Calculations on TiIrZnAl in F-43m, No. 216 (-1% [111] uniaxial strain) with Hartree-Fock yield a computed smallest direct gap of 6.258 eV. With TASK, we obtain for Hf2PbGeO8 in Cmm2, No. 35 a hole mass (harmonic mean over directions) of 1.915 m_e. Calculations on VTaO5 in C2/c, No. 15 with DFT (PBEsol) (remark: without LO-TO splitting) yield a highest zone-center phonon frequency of 1009 cm-1. With DFT (PBEsol), we obtain for Ba2Bi2O2Te3 in C2/m, No. 12 an elastic Debye temperature of 182.7 K. Calculations on Ga3Al2As2Sb3 in R3m, No. 160 with DFT (PBEsol) yield a formation energy of -0.2 eV/atom. With GW (G0W0@r2SCAN), we obtain for Bi4O7 in P-1, No. 2 (under biaxial strain of -1% in the (001) plane) a computed band gap of 2.3 eV. Experiment gives unstrained Bi4O7 (P-1) a band gap of 1.82 eV (powder, UV-vis diffuse reflectance). With PET-OMat-S (machine-learned potential), we obtain for CdPb3Sn2Te6 in Pm, No. 6 (under 3 GPa pressure) (remark: without LO-TO splitting) a highest zone-center phonon frequency of 133 cm-1. With SevenNet-l3i5 (machine-learned potential), we obtain for BiSb3 in R-3m a volume of 33 Å³/atom. Calculations on GeSi2 in I4_1/amd, No. 141 (under 0.5 GPa pressure) with DFT (r2SCAN) yield a lowest optical phonon at the zone centre (negative if imaginary) of 112.5 cm⁻¹, a mean lattice thermal conductivity at 300 K of 72.09 W/(m K), a lattice thermal conductivity across the c axis at 300 K of 81.23 W/(m K) and a mean lattice thermal conductivity at 300 K with a single isotope of each element of 84.56 W/(m K). With DFT (PBEsol), we obtain for La2Br4ICl in Amm2 a transverse speed of sound in a polycrystal of 1.352 km/s and an elastic Debye temperature of 140.2 K. Calculations on CoBiS in Pmn2_1, No. 31 (under biaxial strain of +2.25% in the (010) plane) with DFT (PBEsol) yield a lowest optical phonon at the zone centre (negative if imaginary) of 80.64 cm⁻¹. With HSE06+D3(BJ), we obtain for Bi2InSbTe6 in Cm, No. 8 a computed band gap of 0.7 eV. Calculations on Zn2RuGa3 in R-3m, No. 166 with DFT (LDA) yield a formation energy of 0.0 eV/atom. Calculations on As4S3O in P1, No. 1 with HSE06+D3(BJ) yield a computed band gap of 0.9 eV. With DFT (PBEsol), we obtain for LiAgB2Se4 in I-4, No. 82 a static dielectric constant of 10. With hybrid DFT (HSE06), we obtain for η-AuSn4 in Ccce, No. 68 (under biaxial strain of +1.6% in the (010) plane) a density of states within about 0.2 eV of the Fermi level of 0.397 states/eV per atom, an energy relative to the unstrained cell of 2.816 meV/atom and a mean in-plane stress, positive in tension of 1.195 GPa. Calculations on fluorite-type LuH2 in Fm-3m with optB88-vdW yield a density of states within about 0.4 eV of the Fermi level of 0.197 states/eV per atom. With rVV10, we obtain for W2SnS3Se3 in Cm, No. 8 (under biaxial strain of +1.6% in the (001) plane, other dimensions fixed) (remark: doubtful: the gap is so narrow that the bands may be crossed or inverted) a computed band gap of 0.1 eV. Calculations on CsBaSbBr6 in P312, No. 149 with DFT (PBEsol) (remark: doubtful) yield a hole mass (harmonic mean over directions) of 3.031 m_e. With DFT (PBEsol), we obtain for RbLiO in F-43m (remark: without LO-TO splitting) a highest zone-center phonon frequency of 268 cm-1. With DFT (PBEsol), we obtain for Ga2SiTe in I-42d, No. 122 a volume of 26 Å³/atom. Calculations on CuAl3As2Te2 in P-4m2, No. 115 (keeping the CuGa3As2Te2 lattice) with DFT (PBEsol) (remark: without LO-TO splitting) yield a highest zone-center phonon frequency of 370 cm-1. Calculations on TiNbSi2 in Immm, No. 71 (keeping the TiVSi2 lattice) with hybrid DFT (HSE06) yield a computed band gap of 0.0 eV. Calculations on IrNi4Zn5 in P4/mmm, No. 123 with MACE-MPA-0 (machine-learned potential) yield a formation energy of -0.2 eV/atom.